DFT results

Formula & Space group & Case & experiment & Functional & Remark & Calculated bandgap [eV] \\
\hline
Cu2WS2Se2 & - & sheet, +0.8% biaxial strain in its plane & - & PW91 & - & 1.44 \\
LaScO3 & P3m1 & on the lattice of LaYO3 & unstrained LaScO3 (Pnma): band gap = 6.0 eV (onset of optical conductivity) & GW (G0W0 from PBE) & - & 5.03 \\
monoclinic ordered Ta$_{0.5}$Nb$_{0.5}$N & Cm & - & - & GGA-PBEsol & - & 0.00 \\
monoclinic Ta$_{5}$NbRu$_{6}$ & C2/m & external pressure of 6 GPa & - & WC & - & 0.00 \\
ScInBN3 & P3m1 & - & - & GW (G0W0 from PBEsol) & - & 1.94 \\
trigonal Mg$_{3}$CdZn$_{2}$Se$_{6}$ & P3m1 & - & - & GGA-PBEsol & - & 1.22 \\
ordered WS$_{1.5}$Se$_{0.5}$ & - & 2D form, +1% uniaxial strain along the shortest lattice vector & - & HSE & - & 2.24 \\
monoclinic Al$_{2}$SiO$_{5}$ & C2/c & - & Al2SiO5 (Pnma): band gap = 9.1 eV (single crystal, XPS valence edge plus core-level electron energy loss onset) & HSE06@PBE & - & 7.94 \\
YAlO3 & R32 & - & - & HSE06@PBE & - & 6.21 \\
tetragonal titanium(IV) oxide & P4$_{2}$/nmc & using the HfO$_{2}$ cell parameters & unstrained TiO2 (phase not stated): band gap = 3.05 eV (above 800 K) & GGA-PBEsol & - & 1.74 \\
monoclinic Ge$_{2}$Bi$_{2}$SeTe$_{4}$ & Cm & - & - & r²SCAN & doubtful: the k-points may have missed a band edge, or a crossing of bands & 0.43 \\
zinc-blende InP & F-43m & - & band gap = 1.35 eV (sphalerite, at Γ) & optB88-vdW & - & 0.32 \\